First-principles data

When trigonal NbRu2Cu3Al2 intermetallic (space group P3m1) is calculated with DFT-PBEsol, the atomic volume is 14.0 Å³ per atom.
We ran Stillinger-Weber (force field) on hexagonal zinc selenide (space group P63mc) (-2.4% uniaxial strain parallel to [11-20]) and found that its atomic volume is 22.6 Å³ per atom. When unstrained ZnSe (F-43m) is measured, the volume is 22.55 Å³/atom (diffraction).
We ran DFT-PBEsol on triclinic silver gold tin antimonide (AgAu5Sn4Sb4) (space group P-1) (P = 4 GPa) and found that its calculated bandgap energy is 0.00 eV.
We ran DFT-HSE06 on PuRhAl (space group P-62m) (remark: not the ground state; doubtful: it relaxed to a cell whose proportions differ from the given one's by over 8%) and found that its net magnetic moment μ is 1.78 Bohr magnetons per atom.
We ran EAM (force field) on Cu5AgNi2 (space group I4/mmm) and found that its lowest zone-center optical phonon frequency (negative if imaginary) is 83.48 cm-1.
We ran DFT-r2SCAN on monoclinic CrPS3 (space group C2/m) (fixed CrPSe3 cell) and found that its average DOS within approximately ±0.2 eV of the Fermi level is 0.258 states/eV per atom, its spin polarization ratio near the Fermi energy is 36.30 % and its largest atomic spin magnetic moment is 2.954 Bohr magnetons.
We ran r²SCANh on trigonal sodium lithium lutetium phosphide (NaLi2LuP2) (space group P-3m1) and found that its calculated bandgap energy is 1.22 eV.
When orthorhombic copper(I) dicyanamide (space group Cmcm) is calculated with r²SCAN+D3(BJ), the median energy of optical transitions is 5.558 eV.
When monoclinic HgPb3SSe3 (space group Cm) is calculated with DFT-PBEsol, the m_e* is 0.39 m0.
We ran MACE-MPA-0 (machine-learned potential) on orthorhombic InAl2B2BiSb4 (space group Imm2) and found that its atomic volume is 25.9 Å³ per atom.
We ran DFT-HSE06 on monoclinic Fe5Ga intermetallic (space group C2/m) (FM state) and found that its net magnetic moment μ is 2.28 Bohr magnetons per atom.
When tetragonal sodium lanthanum titanate (space group P4/mmm) ((100) in-plane biaxial strain of -1%) is calculated with PET-OMAD-S (machine-learned potential), the atomic volume is 11.5 Å³ per atom.
We ran PBEsol+SOC on trigonal MnLaSbO6 (space group P312) (P = 6 GPa) and found that its largest atomic spin magnetic moment is 2.670 Bohr magnetons and its magnitude of the largest atomic orbital magnetic moment is 0.022 Bohr magnetons.
When hexagonal lithium tantalum telluride (LiTaTe2) (space group P63/mmc) is calculated with DFT-PBEsol, the single-crystal elastic constant C13 is 36.07 GPa, the single-crystal elastic constant C33 is 78.69 GPa, the single-crystal elastic constant C44 is 35.74 GPa, the VRH Poisson's ratio is 0.234, the polycrystalline longitudinal sound velocity is 3.564 km s⁻¹ and the aggregate shear-wave velocity V_S is 2.101 km s⁻¹.
When monoclinic Ca4Ni4Al intermetallic (space group C2/m) (biaxially strained by +1.5% in the (010) plane, cell otherwise fixed) is calculated with DFT-r2SCAN, the calculated bandgap energy is 0.00 eV.
We ran vdW-DF-cx on Cu2ZnSnS2Se2 (space group P1) (P1 order with 50% unlike pairs) (remark: doubtful: it includes the strain energy of another functional's geometry) and found that its energy relative to the C2 ordering is 3.844 meV atom⁻¹.
We ran DFT-r2SCAN on orthorhombic Ir4AgCu intermetallic (space group Amm2) (-2.4% uniaxial strain parallel to [010]) and found that its longest Ag bond length in the first coordination shell is 2.786 Å and its strain averaged over the two transverse directions is 0.671 %.
When monoclinic In2CaSiO6 (space group Cc) ((001) in-plane biaxial strain of -1.2%) is calculated with DFT-r2SCAN, the m_e* is 0.37 m0.
We ran DFT-r2SCAN on rhombohedral Co2BO3F (space group R-3c) (remark: not the ground state) and found that its G_VRH is 13.99 GPa, its E_VRH is 39.82 GPa, its single-crystal elastic constant C11 is 170.0 GPa, its single-crystal elastic constant C12 is 101.8 GPa, its single-crystal elastic constant C13 is 66.45 GPa and its single-crystal elastic constant C33 is 76.38 GPa.
When rhombohedral C3H12GaN (space group R3m) (P = 6 GPa) is calculated with HSE06+D3, the calculated direct gap E_g,dir is 6.906 eV.
We ran rev-vdW-DF2 on tetragonal lithium magnesium mercury fluoride (Li2MgHgF6) (space group P4/mmm) and found that its ΔE_f is -2.39 eV/atom.
We ran DFT-PBEsol on monoclinic Pd4Cu3Sn2 intermetallic (space group C2/m) and found that its atomic volume is 14.7 Å³ per atom.
We ran DFT-r2SCAN on tetragonal Al6VCrMn8 intermetallic (space group I4/mmm) (remark: doubtful) and found that its atomic volume is 14.0 Å³ per atom.
We ran PET-OMat-S (machine-learned potential) on hexagonal MnGa2Al6 intermetallic (space group P-62c) (remark: doubtful: it relaxed to a cell whose proportions differ from the given one's by over 8%) and found that its incompressibility is 70 GPa.